DFT results

When BaMgCu2 (R3m) is calculated with WC, the volume is 24.2 Å³/atom.

When O<sub>4</sub>SiSr<sub>2</sub> (I4/mmm) is calculated with hybrid DFT (HSE06), the volume is 12.0 Å³/atom.

When Au<sub>2</sub>Ga<sub>2</sub>Y (I4/mmm) is calculated with MS-B86bl, the volume is 19.7 Å³/atom.

When AlTa<sub>2</sub>W (Fm-3m) is calculated with MS2, the volume is 16.5 Å³/atom.

When AlNSc<sub>2</sub>V (P4/mmm) is calculated with MS2, the volume is 15.6 Å³/atom.

When CoRh<sub>3</sub> (Pm-3m) is calculated with TPSS, the volume is 13.2 Å³/atom.

When AuTa<sub>4</sub> (I4/m) is calculated with hybrid DFT (HSE06), the volume is 17.9 Å³/atom.

We ran BEEF-vdW on Hf<sub>3</sub>SSe<sub>2</sub>Te<sub>3</sub> (P1) and found that its volume is 30.0 Å³/atom.

We ran Stillinger-Weber (force field) on Hg<sub>2</sub>S<sub>5</sub>SeZn<sub>4</sub> (R3m) (-1% biaxial strain in the (0001) plane) and found that its volume is 21.7 Å³/atom.

When CaOsPtSi<sub>2</sub> (I-4m2) is calculated with optB86b-vdW, the volume is 16.9 Å³/atom.

We ran BEEF-vdW on NiGe (P63/mmc) and found that its volume is 14.5 Å³/atom. Experiment gives NiGe (Pnma) a volume of 13.40 Å³/atom (diffraction).

We ran CAM-B3LYP on CdMgSSe<sub>3</sub>Zn<sub>2</sub> (Cm) and found that its volume is 24.4 Å³/atom.